DFT results

[DD-r²SCANH] In4ClI3 (Cmmm): computed width of the largest electronic gap close to E_F = 2.067 eV, computed highest occupied to lowest unoccupied eigenvalue gap = 2.067 eV
[hybrid DFT (HSE06)] magnesium silver tin telluride MgAg2SnTe4 (I-4), Pb-for-Ag substitution (site 2 of 2), 1 in 8: computed width of the largest electronic gap close to E_F = 0.554 eV, computed highest occupied to lowest unoccupied eigenvalue gap = 0.000 eV
[hybrid DFT (HSE06)] MnBiS2Br (C2/m) (remark: not the ground state): computed width of the largest electronic gap close to E_F = 2.181 eV, computed highest occupied to lowest unoccupied eigenvalue gap = 2.181 eV, largest on-site spin moment = 4.622 μB
[hybrid DFT (HSE06)] K5AuI4 (I4/mmm), neutral Li interstitial, 30-atom cell: computed width of the largest electronic gap close to E_F = 3.166 eV, computed highest occupied to lowest unoccupied eigenvalue gap = 0.000 eV
[MN12-SX] Zn3Al2Zr3N8 (Cm): computed width of the largest electronic gap close to E_F = 2.881 eV, computed highest occupied to lowest unoccupied eigenvalue gap = 2.881 eV
[r²SCAN+rVV10] Tl2MnSiSe4 (I-42m), neutral vacancy on the Si sublattice, 32-atom cell (remark: not the ground state): computed width of the largest electronic gap close to E_F = 0.302 eV, computed highest occupied to lowest unoccupied eigenvalue gap = 0.000 eV
[DFT (PBEsol)] niobium rhodium arsenide Nb4Rh5As5 (I-4), S-for-As substitution (8-fold site), 1 in 15: computed width of the largest electronic gap close to E_F = 0.752 eV, computed highest occupied to lowest unoccupied eigenvalue gap = 0.000 eV
[hybrid DFT (HSE06)] SnGe5S3Te3 (P1), P-for-Te substitution (site 3 of 3), 1 in 12: computed width of the largest electronic gap close to E_F = 0.494 eV, computed highest occupied to lowest unoccupied eigenvalue gap = 0.000 eV
[HSE06+D3(BJ)] rhombohedral antimony telluride: computed width of the largest electronic gap close to E_F = 0.358 eV, computed highest occupied to lowest unoccupied eigenvalue gap = 0.358 eV [observed: band gap = 0.28 eV]
[hybrid DFT (HSE06)] zinc-blende BP (F-43m): computed width of the largest electronic gap close to E_F = 1.952 eV, computed highest occupied to lowest unoccupied eigenvalue gap = 1.952 eV [observed: band gap = 2.1 eV]
[SCAN] GaAl5P3As3 (Pmm2), neutral P-on-Al antisite defect (site 5 of 5), 24-atom cell: computed width of the largest electronic gap close to E_F = 0.685 eV, computed highest occupied to lowest unoccupied eigenvalue gap = 0.000 eV
[HISS] KSrNb2O6F (Immm), Hf-for-Nb substitution, 1 in 8: computed width of the largest electronic gap close to E_F = 3.031 eV, computed highest occupied to lowest unoccupied eigenvalue gap = 1.006 eV, largest on-site spin moment = 0.796 μB